{"formula": "dihafnium sulfide (Hf2S)", "sg": "P63/mmc", "xc": "WC", "near-Fermi-level density of states (DOS, window half-width ≈ 0.4 eV) [states/eV per atom]": 0.470}
{"formula": "BaMgSi", "sg": "Pnma", "xc": "DFT (LDA)", "volume per atom [Å³ per atom]": 25.8, "experiment": "BaMgSi (P4/nmm): volume 27.88 Å³/atom (diffraction)"}